{"compound": "tetragonal NbLaS4", "space_group": "#88", "method": "DFT (PBEsol)", "remark": "doubtful", "average high-frequency dielectric constant": 9.322, "n_avg (long-wavelength limit, mean over directions)": 3.053}
{"compound": "orthorhombic AuMgCsS2", "space_group": "#67", "method": "DFT (PBEsol)", "incompressibility [GPa]": 24}
{"compound": "trigonal Al4N2PAs", "space_group": "#156", "method": "DFT (PBEsol)", "remark": "without LO-TO splitting", "maximum zone-center phonon frequency (no LO-TO splitting) [cm⁻¹]": 704}
{"compound": "Y10PN", "space_group": "P2/m", "system": "+3% biaxial strain in the (001) plane, other dimensions held", "method": "DFT (PBEsol)", "density of states N(E) averaged over approximately E_F ± 0.4 eV [states/eV per atom]": 1.317, "E_strain [meV atom⁻¹]": 19.29, "average in-plane stress (tensile positive) [GPa]": 3.485}
{"compound": "tetragonal ordered GaP0.2As0.8", "space_group": "#119", "method": "PET-OMAD-S+D3(BJ) (machine-learned potential)", "V/N [A^3/atom]": 21.5}
{"compound": "zincblende AlAs", "space_group": "#216", "system": "+0.5% biaxial strain in the (111) plane", "method": "HSE06 hybrid DFT", "calculated E_g [eV]": 2.09, "experiment": "unstrained AlAs (F-43m): band gap = 2.23 eV (4 K)"}
{"compound": "SrLaCu", "space_group": "Cmcm", "method": "r2SCAN meta-GGA", "V/N [A^3/atom]": 35.0}
{"compound": "trigonal K3F2Cl", "space_group": "#164", "method": "PET-MAD-S 1.6 (machine-learned potential)", "G_H [GPa]": 13.76, "Young's modulus E in the Hill approximation [GPa]": 35.40, "C11 [GPa]": 44.53, "C12 [GPa]": 16.57, "C13 [GPa]": 22.31, "C33 [GPa]": 37.31}
{"compound": "Ca2MnO3", "space_group": "P-3m1", "method": "PET-OMat-S (machine-learned potential)", "V/N [A^3/atom]": 13.2}
{"compound": "hexagonal GaIrSc", "space_group": "#187", "method": "LAK", "formation enthalpy [eV per atom]": -0.90}
{"compound": "Mg2PtAg", "space_group": "P4/mmm", "method": "PBEsol+SOC", "density of states N(E) averaged over approximately E_F ± 0.2 eV [states/eV per atom]": 0.352}
{"compound": "orthorhombic PtPdSi2", "space_group": "#31", "method": "r2SCAN meta-GGA", "electron-phonon resistivity at 300 K [μΩ·cm]": 17.9}